[PET-OMAD-S (machine-learned potential)] Hg3Zn2CdS3Se3 (P31m, #157): shear modulus (Hill average) = 18.17 GPa, Young's modulus (Hill average) = 49.37 GPa, elastic constant C11 = 83.04 GPa, elastic constant C12 = 48.91 GPa, elastic constant C13 = 40.00 GPa, elastic constant C33 = 101.3 GPa
[DFT (LDA)] In2SeS (P-6m2, #187) (remark: doubtful: it includes the strain energy of another functional's geometry): formation energy = -0.53 eV/atom
[DFT (LDA)] In3P2Sb (P3m1, #156), -2% (0001) biaxial strain: energy relative to the unstrained cell = 8.819 meV/atom, mean in-plane stress, positive in tension = -2.605 GPa
[DFT-PBEsol] ZrCo6Ge6 (P6/mmm, #191): volume = 12.8 Å³/atom; vs experimental value: volume = 13.32 Å³/atom (diffraction)
[DFT-PBE] MnVO3 (R-3, #148), in the unit cell of MnNiO3: density of states within about 0.2 eV of the Fermi level = 0.477 states/eV per atom, spin polarisation near the Fermi level = -5.92 %, largest spin moment on one atom = 3.247 μB
[ADP (force field)] Cu (Fm-3m): longitudinal speed of sound in a polycrystal = 4.773 km/s, transverse speed of sound in a polycrystal = 2.315 km/s, elastic Debye temperature = 340.1 K; vs experimental value: longitudinal speed of sound = 5 km/s (298 K), transverse speed of sound = 2300 m/s (298 K), Debye temperature = 315 K (fcc, mean value)
[r²SCAN+rVV10] V2WMo2C5 (R-3m, #166), in the unit cell of V2WNb2C5: density of states within about 0.2 eV of the Fermi level = 0.477 states/eV per atom
[DFT (LDA)] PbSi5C3Ge3 (Pm, #6): density of states within about 0.4 eV of the Fermi level = 0.179 states/eV per atom
[HSE06@PBE] WMo3S4Se4 (Pm, #6), -1% (001) biaxial strain: calculated smallest direct gap = 1.553 eV
[PET-MAD-S 1.6 (machine-learned potential)] Cs2CdPbBr6 (P4/mmm, #123), +1.5% (100) biaxial strain: volume = 39.0 Å³/atom
[PET-OMat-S (machine-learned potential)] Ti4ZnGaC2 (P-6m2, #187): bulk modulus = 122 GPa
[revPBE] MoSe2, sheet, in-plane strain: +2%, biaxial: calculated smallest direct gap = 1.227 eV